Calculated properties

Calculations on Ni2B [I4/mcm] with SevenNet-0 (machine-learned potential) yield an average volume per atom of 8.8 Å³/atom. Experiment gives Ni2B (I4/mcm) a volume of 8.82 Å³/atom (diffraction).
With CHGNet 0.3.0 (machine-learned potential), we obtain for Sn3SeTe2 [Pmmn, orthorhombic] (remark: doubtful: it relaxed to a cell whose proportions differ from the given one's by over 8%) an average volume per atom of 31.5 Å³/atom.
With GFN1-xTB (tight binding), we obtain for PbBi2Te2Se2 [P2/m, monoclinic] (ε_[100] = +1.5%, uniaxial) an average volume per atom of 28.0 Å³/atom.
Calculations on Rb2SrCdAs2 [P-4m2, tetragonal] with WC yield an average volume per atom of 32.3 Å³/atom.
With PET-OMat-S (machine-learned potential), we obtain for AuCoS2 [P2/c] an average volume per atom of 16.9 Å³/atom.
Calculations on Zr2HfWN4 [C2/m] with r2SCAN yield an average volume per atom of 11.5 Å³/atom.
With PBEsol, we obtain for Nb6NiCu [Pm-3] an average volume per atom of 16.1 Å³/atom.
With PBEsol, we obtain for Hf4CrFe3 [P4/mmm, tetragonal] an average volume per atom of 15.3 Å³/atom.
Calculations on NiRuF6 [P312, trigonal] (ε_[1-100] = -1%, uniaxial) with MACE-MPA-0 (machine-learned potential) yield an average volume per atom of 12.1 Å³/atom.
With r2SCAN, we obtain for PbHgSeTe [Pmm2, orthorhombic] an average volume per atom of 37.8 Å³/atom.
Calculations on Kr [P6_3/mmc, hexagonal] (ε_[1-100] = +2%, uniaxial) with SevenNet-0+D3(BJ) (machine-learned potential) yield an average volume per atom of 52.4 Å³/atom.
Calculations on BaAg2As2 [I4/mmm, tetragonal] (at 2 GPa) with TM yield an average volume per atom of 22.0 Å³/atom. Experiment gives BaAg2As2 (I4/mmm) at ambient pressure a volume of 23.02 Å³/atom (295 K, diffraction).
With r2SCAN, we obtain for Pt2CuAl [P2/m, monoclinic] (ε_[001] = -1%, uniaxial) an average volume per atom of 14.2 Å³/atom.
Calculations on LiPtSn [F-43m, cubic] with SCAN+rVV10 yield an average volume per atom of 18.8 Å³/atom.
With PBEsol, we obtain for ordered ZnIn0.5Al1.5O4 [Cm, monoclinic] an average volume per atom of 10.5 Å³/atom.
Calculations on Ag5Ni3 [P2/m, monoclinic] with MACE-MPA-0 (machine-learned potential) yield an average volume per atom of 15.4 Å³/atom.